Calculated properties

[r²SCAN] MgCuP(111) (space group F-43m) (remark: may be polar): surface energy = 0.87 J/m2
[r²SCAN] Mn23C6 (space group Fm-3m): formation energy = 0.02 eV/atom
[HSE06] beta-potassium tetrafluoroargentate(II): theoretical band gap = 3.00 eV
[r²SCAN] cubic dimagnesium germanide: density = 3.12 g/cm³, energy above competing phases = -101 meV/atom, cohesive energy = 2.79 eV/atom; vs measured: density = 3.08 g/cm³ (antifluorite)
[r2SCAN+rVV10] Ag2ZnSnSe2S2 (space group C2), (100) surface: surface energy = 0.61 J/m2
[r²SCAN] TlAuS2 (space group P4/mbm): bulk modulus = 33 GPa
[r²SCAN] HoFe5Al7 (space group Imm2) (remark: 4f moments left out): largest atomic moment = 2.68 μB, magnetisation = 0.65 T, size of the spin polarisation at Fermi level = 24 %, lead of parallel spins over the best other order = 14 meV per magnetic atom; vs measured: HoFe5Al7 (alloy, I4/mmm): saturation moment per atom = 0.1538 μB (2 K, magnetization along the easy [110] axis)
[r²SCAN] Zn4MnSe5 (space group Cm): formation energy = -0.86 eV/atom
[r²SCAN] Li3Cu13 (space group Im-3m): shear modulus = 43 GPa, Young's modulus = 116 GPa
[r²SCAN] Li4PdAl3 (space group P-4m2): theoretical band gap = 0.00 eV
[diffusion Monte Carlo on cohesion (with LDA's fixed nodes, against r2SCAN)] cubic perovskite barium lithium hydride: correction by diffusion Monte Carlo to the cohesive energy = 0.02 eV per atom
[r2SCAN+D4] P4Se5 (space group Pna21), (012) surface: surface energy = 0.19 J/m2
[r²SCAN] HfSnO4(100) (space group Cmmm): ionization energy = 7.65 eV
[optB86b-vdW] Pd3Te4 (space group C2/m): density = 8.42 g/cm³, energy above competing phases = 6 meV/atom, states at Fermi level = 0.45 per eV per atom
[anisotropic Eliashberg theory in r2SCAN] Ru3Pt (space group P-6m2): superconducting temperature by anisotropic Eliashberg theory in r2SCAN = 0.8 K
[r²SCAN] Mn2RuAl3 (space group Pmma): bulk modulus = 116 GPa
[GGA-PBEsol] Fe3Al2Ge4 (space group Cmcm): density = 7.08 g/cm³, energy above competing phases = 39 meV/atom, states at Fermi level = 0.47 per eV per atom
[AFQMC on cohesion (against r2SCAN)] ilmenite sodium metaantimonate: correction by AFQMC to the cohesive energy = -0.03 eV per atom
[r²SCAN] CaCo2Ge2 (space group I4/mmm): volume = 16.0 Å³/atom
[r2SCAN+rVV10] Pb2Ti4O9F2 (space group C2/m): theoretical band gap = 2.72 eV; vs measured: band gap = 3.0 eV (powder, UV-visible diffuse reflectance)
[r2SCAN+rVV10] ordered Hg0.75Zn0.25S (space group P-43m): volume = 23.9 Å³/atom
[r²SCAN] Ti4BeN2 (space group Cmcm): net magnetic moment = 0.00 μB/atom
[r2SCAN+rVV10] CdSnSbP(010) (space group I212121): surface energy = 0.65 J/m2
[r²SCAN] Ag2BeSiTe4 (space group I-4): shear modulus = 20 GPa, Young's modulus = 53 GPa